Simulation summary

When zinc silicon nitride (P3m1) is calculated with r2SCAN0, the calculated bandgap is 3.06 eV. When tetragonal SiS2 (I-42d) (+1.6% biaxial strain in the (001) plane) is calculated with vdW-DF3-opt1, the calculated bandgap is 3.20 eV. When SrAl2C2 (P-3m1) (+2.4% biaxial strain in the (0001) plane) is calculated with r2SCAN, the calculated minimum direct energy gap is 1.734 eV. When cesium magnesium hydride (CsMgH3) (R-3m) is calculated with r2SCAN, the formation enthalpy is -0.34 eV atom⁻¹. When ordered Ga0.75Al0.25P0.25As0.75 (R3m) is calculated with GFN1-xTB (tight binding), the mean atomic volume is 23.0 Å³ per atom. When intermetallic PtNi3 (R-3m) is calculated with HISS, the DOS within ~0.2 eV of EF is 0.171 states/eV per atom, the spin polarization near the Fermi level is 37.82 % and the largest on-site spin moment is 1.197 μB. We ran r2SCAN+rVV10 on TiNi2In (Fm-3m) and found that its mean atomic volume is 13.8 Å³ per atom. We ran SCAN+rVV10 on AgSbSn (Amm2) (remark: doubtful: it includes the strain energy of another functional's geometry) and found that its formation enthalpy is 0.12 eV atom⁻¹. In experiments on unstrained InP (F-43m), the volume is 25.27 Å³/atom (diffraction). We ran r2SCAN+D3(BJ)-ATM on zinc-blende indium phosphide (F-43m) (+0.8% [110] uniaxial strain) and found that its mean atomic volume is 25.6 Å³ per atom. When calcium nickel phosphide (Ca2NiP) (Amm2) is calculated with optB88-vdW (remark: doubtful: it includes the strain energy of another functional's geometry), the formation enthalpy is -0.76 eV atom⁻¹. When ordered Mg0.2Hg0.8Se0.4Te0.6 (I-4m2) is calculated with PET-MAD-S 1.6 (machine-learned potential), the mean atomic volume is 32.8 Å³ per atom. We ran TPSSh on barium lanthanum ruthenium oxide (Ba2LaRuO6) (P-1) ((100) biaxial strain, ε = +1%) (remark: not the ground state) and found that its magnetic moment per atom is 0.30 μB per atom. When ZrAl3-type InPd3 (+2% [001] uniaxial strain) is calculated with LDA+SOC, the DOS within ~0.2 eV of EF is 0.465 states/eV per atom. We ran r2SCAN+D4 on Sr5BaSSe3Te2 (Cm) (-1.6% [100] uniaxial strain) and found that its mean atomic volume is 32.8 Å³ per atom. When zirconium lithium silicide (ZrLiSi) (P-6m2) is calculated with HSE06, the Debye temperature from elastic constants is 565.1 K. When RuCs2ClBr5 (I4mm) is calculated with PBEsol+SOC, the DOS within ~0.2 eV of EF is 0.647 states/eV per atom, the largest on-site spin moment is 1.343 μB and the largest magnitude of the atomic orbital moment μL is 0.259 μB.